[DFT-r2SCAN] As1 Ga3 P2 (Imm2, No. 44) (remark: doubtful): mean electron effective mass = 0.31 electron masses
[PET-OMat-S (machine-learned potential)] C3 Fe17 Y2 (R-3m, No. 166): formation energy = -0.10 eV per atom
[PET-OMat-S (machine-learned potential)] Be3MnAu3Ag (R3): elastic constant C11 = 132.7 GPa, elastic constant C12 = 151.3 GPa, elastic constant C13 = 87.31 GPa, elastic constant C33 = 191.2 GPa, elastic constant C44 = 30.00 GPa, highest zone-centre vibration of the computed cell = 453.8 cm⁻¹
[DFT-r2SCAN] ZrRuN2 (P4/mmm): net magnetic moment = 0.11 μB per atom
[DFT-PBEsol] O6 Pb1 Ta2 (Pnma, No. 62), ε_[001] = +1.6%, uniaxial: longest distance from Pb to its first shell of neighbours = 2.769 Å, mean transverse strain = -0.523 %
[PET-OMAD-S (machine-learned potential)] Bi1 Li1 O6 Ti2 (R3, No. 146): volume = 11.3 Å³ per atom
[DFT-PBEsol] Ni1 Pt3 Si4 (Cmc21, No. 36), (001)-plane biaxial strain: -2%: density of states within about 0.4 eV of the Fermi level = 0.258 states/eV per atom, energy relative to the unstrained cell = 11.59 meV/atom, mean in-plane stress, positive in tension = -6.782 GPa
[DFT-r2SCAN] Mo1 N2 W1 (Pmc21, No. 26), (100)-plane biaxial strain: +1.5%: density of states within about 0.2 eV of the Fermi level = 0.368 states/eV per atom, energy relative to the unstrained cell = 10.98 meV/atom, mean in-plane stress, positive in tension = 11.44 GPa
[DFT-PBEsol] Nb1 O8 Sc2 Ta1 (P2, No. 3): shortest distance from Ta to its first shell of neighbours = 1.900 Å, longest distance from Ta to its first shell of neighbours = 2.128 Å
[PET-OMAD-S (machine-learned potential)] N2 Sn1 Zr1 (Ima2, No. 46): formation energy = -0.79 eV per atom
[PW91] Al1 N1: lowest optical phonon at the zone centre (negative if imaginary) = 236.7 cm⁻¹
[GLLB-SC] Cd4 S3 Se1 (Pm, No. 6): hole mass (harmonic mean over directions) = 0.395 m_e
[DFT-PBE] Mg1 O6 Zn5 (P3m1, No. 156) (remark: doubtful: the differences between the cells may be largely numerical noise or rounding): mean electron effective mass = 0.18 electron masses
[DFT-PBEsol] O3-NaNiO2 (R-3m, No. 166): volume = 9.7 Å³ per atom [experiment: NaNiO2 (C2/m): volume = 9.98 Å³/atom (diffraction)]
[LDA (VWN)] Ge1 In3 Sb1 Se7 (P3m1, No. 156) (remark: doubtful: the gap is so narrow that the bands may be crossed or inverted): theoretical smallest direct gap = 0.420 eV
[AM05] Hf3Zr2N5 (C2/m), -2% uniaxial strain along [100]: density of states within about 0.2 eV of the Fermi level = 0.312 states/eV per atom
[revPBE+D3(BJ)+U] Cu1 O2 Sn1, isolated sheet, in-plane uniaxial ε = +2.4%, ⊥ shortest lattice translation, other dimensions kept constant: work function = 5.18 eV
[DFT (LDA)] B2 N1 P1 (R3m, No. 160), (0001)-plane biaxial strain: -2.4% (remark: without LO-TO splitting): highest zone-center phonon frequency = 1016 cm⁻¹
[DFT-r2SCAN] Al1 Ga2 N4 Sc1 (Cmm2, No. 35) (remark: doubtful: it includes the strain energy of another functional's geometry): energy relative to the P4mm order = -15.79 meV/atom
[DFT-PBEsol] Hf4Sn3 (P6/mmm): volume = 21.4 Å³ per atom
[DFT-HSE06] Mg1 Pb2 S2 Se1 (Imm2, No. 44): theoretical band gap = 1.26 eV
[DFT-PBEsol] tetragonal WSi2 (I4/mmm), -3% uniaxial strain along [100], other dimensions held (remark: without LO-TO splitting): highest zone-center phonon frequency = 452 cm⁻¹ [experiment: WSi2 (I4/mmm): highest zone-centre phonon = 450 cm⁻¹ (film, Raman scattering)]
[vdW-DF-cx] As2 Cl2 Na3 V1 (Fmm2, No. 42), 0.5 GPa: volume = 23.9 Å³ per atom
[DFT-PBE] 2H delafossite AuAlO2: formation energy = -1.87 eV per atom
[DFT-PBEsol] Al1 In1 N4 Sc2 (R-3m, No. 166), [0001] axis strained by +2%, remaining dimensions unchanged: static dielectric constant = 40.4
[DFT-PBE] TaAg3 (Pm-3m): theoretical band gap = 0.00 eV
[WC] Ag2 Au1 Cl3 (P-3m1, No. 164) (remark: doubtful): density of states within about 0.2 eV of the Fermi level = 0.045 states/eV per atom
[SevenNet-0 (machine-learned potential)] rhombohedral FeF3 (remark: not the ground state): volume = 14.1 Å³ per atom [experiment: volume = 12.98 Å³/atom (diffraction)]
[DFT (LDA)] Re2 S3 Se1 (P3m1, No. 156): formation energy = -0.38 eV per atom
[GW (G₀W₀@PBEsol)] Pt1 Si1 Ti1 (F-43m, No. 216), 16 GPa: theoretical band gap = 1.35 eV
[DFT-r2SCAN] Ge2 N8 Si1 Sn3 (Pm, No. 6), (001)-plane biaxial strain: +2%: lattice constant a = 8.534 Å, lattice constant b = 3.280 Å, lattice constant c = 8.352 Å, density = 5.292 g/cm³, mean distance to the nearest neighbour = 1.870 Å, shortest distance from N to its first shell of neighbours = 1.731 Å
[DFT-PBEsol] Mo1 O6 W1 (Amm2, No. 38), (001) biaxial strain, ε_∥ = +2%, ε_⊥ = 0: mean distance to the nearest neighbour = 1.799 Å, shortest distance from Mo to its first shell of neighbours = 1.739 Å, longest distance from Mo to its first shell of neighbours = 1.917 Å